Measurements on LiN3 (C2/m) find a formation enthalpy of 10.8 kJ/mol (298 K). PET-OMat-S (machine-learned potential) predicts that lithium azide (LiN3) has an energy of formation of -0.23 eV per atom.
PBEsol predicts that CuGdO2 (space group R-3m, rhombohedral) has a mean electron mass of 2.18 electron masses.
PBEsol gives BaLaSi2Zn2 (space group P-3m1, trigonal) a density of states within about 0.4 eV of the Fermi level of 0.543 states/eV per atom.
r2SCAN predicts that neutral antisite In on the Ag sublattice in Ag2Au3In (space group Pmmn, orthorhombic) (24-atom cell) has a mean outward shift of the defect site's first shell of neighbours of 0.024 Å and a largest shift of a host atom of 0.096 Å.
r2SCAN gives a (11-20)-oriented Au2Ga2SnSr surface (space group P-3m1, trigonal) (6.8 Å film) a work function of 3.74 eV.
HSE06 predicts that a (11-20)-oriented BaBr6Ca2 surface (space group P-31m, trigonal) (7.4 Å film) has an electron affinity of 2.10 eV.
MACE-MPA-0 (machine-learned potential) gives MgO8Sb2SrZn (space group P3, trigonal) an elastic Debye temperature of 260.8 K.
PBEsol gives Hf3RuZn2 (space group P4/mmm) an energy of formation of -0.39 eV per atom.
PBEsol gives CdCsLiTe2 (space group I-4m2, tetragonal) a mean electron mass of 0.17 electron masses.
PET-OMat-S (machine-learned potential) gives Ta4Nb5 (space group P-3m1) a volume of 18.3 Å³ per atom.
r2SCAN+rVV10 predicts that Sn2Pt3SSe9 (space group P3m1) has a calculated gap between filled and empty levels of 0.000 eV.
HSE06 predicts that As incorporated on the S sublattice (next to 2 Mn and 1 Ta) in a sheet of Mn2S6Ta (1 in 18) has a net spin moment of the cell of 16.48 μB and a largest spin moment on one atom of 3.114 μB.
HSE06 gives Si incorporated on the Ge sublattice in GeTiV (space group P4/nmm, tetragonal) (1 in 8) a density of states within about 0.4 eV of the Fermi level of 0.413 states/eV per atom.
HISS predicts that a (11-20)-oriented C4HfNbTa2 surface (space group R3m, rhombohedral) (6.3 Å film) (remark: doubtful: it includes the strain energy of another functional's geometry) has a surface energy of 3.83 J/m².
HSE06 gives the (010) surface of Sn2GeSi (space group P21/m) (8.6 Å film, hydrogen-capped) an electron affinity of 3.24 eV.
When Cu2FeSiS4 (Pmn21) is measured, the ordered moment is 2.9 μB (for Fe, give or take 0.1, at 2 K, by neutron diffraction, on a powder). HSE03 gives Cu2FeSiS4 (space group Pmn21) a calculated widest gap near the Fermi level of 1.905 eV, a calculated gap between filled and empty levels of 1.905 eV and a largest spin moment on one atom of 3.477 μB.
HSE06 predicts that a (11-20)-oriented K6O2Se surface (space group P-31m, trigonal) (6.9 Å film) has an ionization potential of 2.68 eV.
r2SCAN gives Bi incorporated on the Ge sublattice (site 7 of 7) in Ge7Si6Sn (space group Cm, monoclinic) (1 in 21) a lattice constant a of 17.35 Å, a lattice constant b of 4.013 Å, a lattice constant c of 9.767 Å, a mean distance from the doped site to its 4 nearest neighbours of 2.668 Å and a change in volume per atom of 1.500 %.
PBEsol+SOC gives As2Co2Mg (space group Fmmm, orthorhombic) a density of states within about 0.4 eV of the Fermi level of 0.595 states/eV per atom, a largest spin moment on one atom of 0.484 μB and a largest orbital moment on one atom, in size of 0.033 μB.
SG4 gives InGa3AlP3As2 (space group C222) a mean electron mass of 0.09 electron masses.
PBEsol+SOC gives a (0001)-oriented Co9MoTa2 surface (space group P-3m1, trigonal) (6.2 Å film) a net moment of 0.53 μB per atom.
HSE06 predicts that a (010)-oriented AsCoSc2 surface (space group Amm2, orthorhombic) (10.7 Å film) has a work function of 3.81 eV.
PBEsol predicts that Fe6GaGe (space group Fm-3m, cubic) has a volume of 11.8 Å³ per atom.
r2SCAN gives Ni4O5Zn (space group C2/m, monoclinic) (remark: not the ground state) a lattice constant a of 9.850 Å, a lattice constant b of 2.972 Å and a lattice constant c of 7.275 Å.